DFT results

Ba2BiSbO6 (C2/m) / MACE-MPA-0 (machine-learned potential) / mean atomic volume 16.3 Å3/atom [experiment: volume 15.54 Å³/atom (diffraction)]
Ti7Co6 (R-3m) / r2SCAN / mean atomic volume 13.2 Å3/atom
HfPt2Se4TeS (P1, triclinic) / rev-vdW-DF2 / mean atomic volume 23.2 Å3/atom
Hf3TiIn (Cmcm, orthorhombic) / PBEsol / mean atomic volume 20.4 Å3/atom